Co₂Ag₃ (R3̄m) was studied in PBEsol, where its cell volume per atom equals 14.3 Å³ per atom.
Within AM05, MoRu3Al2 (P4/mmm) is found to have a cell volume per atom of 13.6 Å³ per atom.
CuS₂ (Pnnm) was studied in HSE06, where its cell volume per atom equals 16.6 Å³ per atom. As measured, CuS2 (P21) has a volume of 15.46 Å³/atom (293 K, diffraction).
Within r²SCAN+D3(BJ), Lu8Si5C (I-4) is found to have a cell volume per atom of 20.8 Å³ per atom.
YVB₄ (P6/mmm) was studied in r2SCAN, where its cell volume per atom equals 9.7 Å³ per atom.
ZrS₃ (P2₁/m) (-2% uniaxial strain parallel to [100]) was studied in rVV10, where its cell volume per atom equals 21.1 Å³ per atom.
Within MS1, ordered HgS₀.₂₅Se₀.₅Te₀.₂₅ (R3m) is found to have a cell volume per atom of 29.9 Å³ per atom.
Within PET-MAD-S 1.6 (machine-learned potential), calcite-type GaBO₃ (R3̄c) is found to have a cell volume per atom of 8.6 Å³ per atom. Experimentally, GaBO3 (R-3c) has a volume of 8.53 Å³/atom (100 K, diffraction).
ordered Mg₀.₈Zn₀.₂S₀.₄Te₀.₂Se₀.₄ (Cm) was studied in r2SCAN, where its cell volume per atom equals 25.3 Å³ per atom.
Sn (Pm-3n) was studied in HSE06, where its cell volume per atom equals 27.7 Å³ per atom. Experiment gives Sn (I41/amd) a volume of 27.06 Å³/atom (298 K, diffraction).
TiMoSi₃C₅ (P3m1) ((0001) biaxial strain, ε = +2%) was studied in r2SCAN, where its cell volume per atom equals 11.7 Å³ per atom.
Rb₄IrO₄ (C2/m) was studied in r²SCANh, where its cell volume per atom equals 21.3 Å³ per atom.
ordered Sn₀.₅Si₀.₅O₂ (Cmmm) ((001) biaxial strain, ε = -1.5%) was studied in PBEsol, where its cell volume per atom equals 9.7 Å³ per atom.
Within HSE06, TaVSn₂ (Imm2) is found to have a cell volume per atom of 21.4 Å³ per atom.
Within LDA, Sc₂SeI₄ (I4/mmm) is found to have a cell volume per atom of 27.7 Å³ per atom.
Within HSE12, Y₂ZnSi (Amm2) is found to have a cell volume per atom of 23.1 Å³ per atom.
Within LDA, hexagonal BN (+1% uniaxial strain parallel to [112̄0]) is found to have a cell volume per atom of 8.8 Å³ per atom. Experimentally, unstrained BN (P63/mmc) has a volume of 9.04 Å³/atom (diffraction).
Within PBEsol, monoclinic Nb₆C₅ is found to have a cell volume per atom of 12.0 Å³ per atom. Experiment gives it a volume of 12.00 Å³/atom (diffraction).
Within LDA, Fe2AlSi (P4/mmm) is found to have a cell volume per atom of 10.5 Å³ per atom.
Al₃PAs₂ (I4̄m2) ((001) biaxial strain, ε = +1%) was studied in PBEsol+D3, where its cell volume per atom equals 22.0 Å³ per atom.
MgZnSi (F4̄3m) was studied in r2SCAN, where its cell volume per atom equals 18.6 Å³ per atom.
RbAsS₂ (Cc) was studied in HSE06, where its cell volume per atom equals 33.5 Å³ per atom.
Hg₂Zn₄S₅Se (R3m) ((0001) biaxial strain, ε = +1%) was studied in r2SCAN, where its cell volume per atom equals 22.4 Å³ per atom.
Within SevenNet-l3i5+D3(BJ) (machine-learned potential), Rb2H2Te (C2/c) is found to have a cell volume per atom of 31.4 Å³ per atom.